Simulation summary

SiGe [Pmma] was studied in LAK, where its mean atomic volume equals 22.1 Å³/atom. Within DFT (LDA), W2Rh [Fd-3m] is found to have a mean atomic volume of 15.6 Å³/atom. Within mBEEF, Hf2MoPt [P4/mmm] is found to have a mean atomic volume of 17.4 Å³/atom. CsKHgO2 [I4mm] was studied in AM05, where its mean atomic volume equals 24.7 Å³/atom. Within DFT-PBEsol, GaAlB3N5 [R3m] (at 10 GPa) is found to have a mean atomic volume of 7.6 Å³/atom. Within MACE-MPA-0 (machine-learned potential), ScGa2AlN4 [Amm2] (+1.5% uniaxial strain along [100]) is found to have a mean atomic volume of 12.2 Å³/atom. SiC [Cmmm] (at 3 GPa) was studied in DFT (LDA), where its mean atomic volume equals 13.8 Å³/atom. Experiment gives SiC (R3m) at ambient pressure a volume of 10.36 Å³/atom (diffraction). Si5C [I-4m2] (at 2.5 GPa) was studied in DFT-r2SCAN, where its mean atomic volume equals 16.1 Å³/atom. Within DFT-r2SCAN, MgAgGaSe2S [P1] is found to have a mean atomic volume of 24.2 Å³/atom. Ti3Ir2CuGa2Al [Amm2] was studied in DFT-HSE06, where its mean atomic volume equals 14.7 Å³/atom. Within WC, CdAlAsS [R3m] is found to have a mean atomic volume of 23.9 Å³/atom. Lu2Si2O7 [C2/m] (+3% biaxial strain in the (100) plane) was studied in PET-MAD-S 1.6 (machine-learned potential), where its mean atomic volume equals 12.9 Å³/atom. As measured, unstrained Lu2Si2O7 (C2/m) has a volume of 12.51 Å³/atom (293 K, diffraction).